{"formula": "AlIn3Sb4", "sg": "P-43m, cubic", "xc": "MACE-MPA-0 (machine-learned potential)", "formation energy referenced to the F-43m phases of InSb and AlSb [meV atom⁻¹]": -0.837}
{"formula": "Sb4Se5S", "sg": "Cm, monoclinic", "xc": "PBEsol+D3", "formation energy referenced to the R-3m phases of Sb2S3 and Sb2Se3 [meV atom⁻¹]": 7.447}
{"formula": "CsNaAu2", "sg": "P4/mmm, tetragonal", "xc": "DFT-PBE", "average DOS within approximately ±0.2 eV of the Fermi level [states/eV per atom]": 0.079}
{"formula": "thortveitite-type indium digermanate", "sg": "C2/m, monoclinic", "case": "indium-site silicon, 1 in every 6 substituted", "xc": "PET-OMat-S (machine-learned potential)", "substitutional energy [eV]": -1.63}
{"formula": "Cs2MnHF5", "sg": "I4mm, tetragonal", "xc": "DFT-PBEsol", "remark": "doubtful", "directional harmonic mean hole mass ⟨1/mh*⟩⁻¹ [m₀]": 7.383, "max. atomic spin moment ms [Bohr magnetons]": 2.212}
{"formula": "nickel monoaluminide", "sg": "P213, cubic", "case": "(001) slab, 9.3 Å thin film", "xc": "PET-OMat-S (machine-learned potential)", "surface energy γ [J/m2]": 1.86}
{"formula": "diamond (carbon)", "case": "(111) slab, 18.6 Å slab, dangling bonds saturated with H", "xc": "HSE06@PBE", "calculated E_gap [eV]": 3.26, "measured": "bulk C (diamond, Fd-3m): band gap = 5.4 eV (0 K)"}
{"formula": "Sn3SeS5", "sg": "R3, rhombohedral", "xc": "PET-OMat-S (machine-learned potential)", "remark": "doubtful: it includes the strain energy of another functional's geometry", "formation energy referenced to the P-3m1 phases of SnS2 and SnSe2 [meV atom⁻¹]": 3.774}
{"formula": "CuBiSCl2", "sg": "Cmcm", "xc": "DFT (LDA)", "calculated maximum bandgap in the neighbourhood of the Fermi energy [eV]": 0.620, "calculated energy of the lowest unoccupied state relative to the highest occupied state [eV]": 0.620, "measured": "band gap = 1.44 eV (polycrystal, optical transmission)"}
{"formula": "Ga4AlP5", "sg": "R3m, rhombohedral", "xc": "DFT (LDA)", "remark": "doubtful: it includes the strain energy of another functional's geometry", "enthalpy of formation [eV per atom]": -0.44}
{"formula": "Si3Ge5", "sg": "P-43m, cubic", "case": "neutral silicon monovacancy, simulation box of 32 atoms", "xc": "DFT-PBE", "calculated energy of the lowest unoccupied state relative to the highest occupied state [eV]": 0.000}
{"formula": "Mg2SnBr6", "sg": "C2/m, monoclinic", "case": "free-standing 2D crystal, 1L", "xc": "HSE06@PBE", "calculated minimum vertical band gap [eV]": 4.034}
{"formula": "TaNbP2", "sg": "Pc, monoclinic", "xc": "DFT-PBEsol", "remark": "doubtful: it includes the strain energy of another functional's geometry", "enthalpy of formation [eV per atom]": -1.07}
{"formula": "In3PAs2", "sg": "P3m1, trigonal", "case": "(11-20) slab, 6.4 Å thin film", "xc": "PBE+D3(BJ)", "IP [eV]": 4.91}
{"formula": "PtCu4", "sg": "R-3m, rhombohedral", "case": "(10-11) slab, 4.5 Å thin film", "xc": "MACE-MPA-0 (machine-learned potential)", "surface energy γ [J/m2]": 1.56}
{"formula": "ScAuGa", "sg": "P63mc, hexagonal", "case": "(11-20) slab, 8.9 Å thin film", "xc": "PET-OMat-S (machine-learned potential)", "surface energy γ [J/m2]": 1.35}
{"formula": "wurtzite aluminium nitride", "case": "aluminum-site zinc, 1 in every 24 substituted", "xc": "DFT-PBEsol", "substitutional energy [eV]": 4.64}
{"formula": "NaSb", "sg": "P21/c, monoclinic", "case": "neutral sodium-on-antimony antisite defect (site 2 of 2), supercell of 32 atoms, under antimony-rich conditions", "xc": "r²SCAN+D4", "remark": "doubtful: it includes the strain energy of another functional's geometry", "formation energy E_f [eV]": 1.52}
{"formula": "zirconium(IV) telluride", "sg": "P-3m1, trigonal", "case": "free-standing 2D crystal, 5L", "xc": "PBE+D3(BJ)", "average distance from each atom to its closest neighbor [Å]": 2.889, "thickness between the outermost atoms [Å]": 29.89, "avg. interlayer spacing [Å]": 6.557}
{"formula": "Sn2GeSiO8", "sg": "Cmm2, orthorhombic", "xc": "MACE-MPA-0 (machine-learned potential)", "average volume per atom [A^3/atom]": 10.6}
{"formula": "TiSnSe4", "sg": "P2/m, monoclinic", "case": "free-standing 2D crystal, 2L", "xc": "PBE+D3(BJ)", "work function φ [eV]": 5.69}
{"formula": "La2ScAlO6", "sg": "R-3", "xc": "SevenNet-l3i5 (machine-learned potential)", "remark": "doubtful: the cell is unstable against strain in DFT", "single-crystal elastic constant C44 [GPa]": 64.10, "Poisson's ratio νH in the Hill approximation": 0.305, "longitudinal sound speed in the polycrystalline material [km s⁻¹]": 6.662, "transverse sound velocity vt of the polycrystalline aggregate [km s⁻¹]": 3.528, "Debye temperature derived from elastic moduli [K]": 508.1}
{"formula": "cobalt metal", "case": "film, in (0001) orientation,, thickness ≈ 10 Å, Pd substituted for the outermost Co", "xc": "DFT-PBEsol", "average DOS within approximately ±0.2 eV of the Fermi level [states/eV per atom]": 1.065, "spin polarization near EF [%]": -65.03, "max. atomic spin moment ms [Bohr magnetons]": 1.784}
{"formula": "cubic boron monoarsenide", "case": "(110) slab, 11.9 Å thin film", "xc": "DFT (LDA)", "surface energy γ [J/m2]": 1.88}